{"compound": "sodium metaborate (NaBO₂)", "space_group": "#122", "method": "HSE06", "enthalpy of formation [eV per atom]": -2.25, "experimental value": "NaBO2 (R-3c): formation enthalpy = -234 kcal/mol (polycrystal, 298 K, solution calorimetry)"}
{"compound": "TlGe₂Te₃", "space_group": "#162", "method": "r²SCAN+rVV10", "enthalpy of formation [eV per atom]": -0.11}
{"compound": "Mn3FeAs2", "space_group": "P4mm", "method": "r2SCAN", "enthalpy of formation [eV per atom]": -0.21}
{"compound": "GeOsS", "space_group": "#31", "method": "r²SCAN+rVV10", "enthalpy of formation [eV per atom]": -0.32}
{"compound": "barium calcium cerium arsenide (Ba₃CaCe₄As₈)", "space_group": "#166", "method": "r²SCAN+rVV10", "enthalpy of formation [eV per atom]": -1.47}
{"compound": "In₂Po₂O₇", "space_group": "#227", "method": "r²SCANh", "enthalpy of formation [eV per atom]": -1.26}
{"compound": "Cu4AgBe3", "space_group": "P4/mmm", "method": "r2SCAN", "enthalpy of formation [eV per atom]": -0.04}
{"compound": "K6Mg3H4F8", "space_group": "I-4m2", "method": "r2SCAN", "enthalpy of formation [eV per atom]": -2.38}
{"compound": "monocalcium aluminate (CaAl₂O₄)", "space_group": "#82", "method": "r2SCAN", "enthalpy of formation [eV per atom]": -3.25, "experimental value": "CaAl2O4 (P21/c): formation enthalpy = -2320 kJ/mol (298 K, thermochemical tables)"}
{"compound": "LiV₂O₂F", "space_group": "#164", "method": "r²SCAN+U", "enthalpy of formation [eV per atom]": -2.14}
{"compound": "SiAs₂S₄", "space_group": "#5", "method": "r²SCAN+rVV10", "enthalpy of formation [eV per atom]": -0.36}
{"compound": "lutetium bismuth chloride (LuBiCl₆)", "space_group": "#5", "method": "PBEsol", "enthalpy of formation [eV per atom]": -1.67}
{"compound": "HoRh3O6", "space_group": "C2/m", "method": "r2SCAN", "enthalpy of formation [eV per atom]": -1.63}
{"compound": "ZrTi2Mo", "space_group": "Fm-3m", "method": "r2SCAN", "enthalpy of formation [eV per atom]": 0.09}
{"compound": "Li-Ni-Ir-Zn compound Li₃NiIr₅Zn", "space_group": "#1", "method": "r2SCAN", "enthalpy of formation [eV per atom]": -0.20}
{"compound": "Ba₄YBi₂TaO₁₂", "space_group": "#146", "method": "r2SCAN", "enthalpy of formation [eV per atom]": -2.73}
{"compound": "tin sulfide (Sn₃S₄)", "space_group": "#221", "method": "r2SCAN", "enthalpy of formation [eV per atom]": -0.26}
{"compound": "rubidium lead uranium oxide (Rb₂PbUO₆)", "space_group": "#225", "method": "HSE06", "enthalpy of formation [eV per atom]": -2.12}
{"compound": "copper aluminum ditelluride (CuAlTe₂)", "space_group": "#115", "method": "r2SCAN", "enthalpy of formation [eV per atom]": -0.42}
{"compound": "nickel iron sulfide (Ni₇Fe₂S₈)", "space_group": "#166", "method": "r2SCAN", "enthalpy of formation [eV per atom]": -0.48}
{"compound": "gallium bismuthide (GaBi)", "space_group": "#129", "method": "r²SCAN+rVV10", "enthalpy of formation [eV per atom]": 0.07}
{"compound": "Na₃Li₂Cu₃Ti₄O₁₂", "space_group": "#2", "method": "r²SCAN+U", "enthalpy of formation [eV per atom]": -2.46}
{"compound": "Ba4Cu3O7", "space_group": "Cmmm", "method": "r²SCAN+U", "enthalpy of formation [eV per atom]": -2.04}
{"compound": "Zr₇N₆Cl₂", "space_group": "#164", "method": "r2SCAN", "enthalpy of formation [eV per atom]": -1.92}
{"compound": "Cd₂AsI", "space_group": "#51", "method": "HSE06+D3", "enthalpy of formation [eV per atom]": -0.26}
{"compound": "ordered Mn₅Ge₁.₅Si₁.₅", "space_group": "#189", "method": "r2SCAN", "enthalpy of formation [eV per atom]": -0.27}
{"compound": "nickel copper phosphide (NiCuP₄)", "space_group": "#10", "method": "r2SCAN", "enthalpy of formation [eV per atom]": -0.16}
{"compound": "Ta2VO6", "space_group": "P42/mnm", "method": "r²SCAN+U+rVV10", "enthalpy of formation [eV per atom]": -3.02}
{"compound": "MgNiO2", "space_group": "P4/nmm", "method": "r²SCAN+U", "enthalpy of formation [eV per atom]": -2.15}
{"compound": "Sr2Nd4Y2Bi4O6Te", "space_group": "I4mm", "method": "r2SCAN", "enthalpy of formation [eV per atom]": -2.54}
{"compound": "MgCdO2", "space_group": "R-3m", "method": "r2SCAN", "enthalpy of formation [eV per atom]": -2.06}
{"compound": "Cs6InO3", "space_group": "C2/m", "method": "r²SCAN+rVV10", "enthalpy of formation [eV per atom]": -1.08}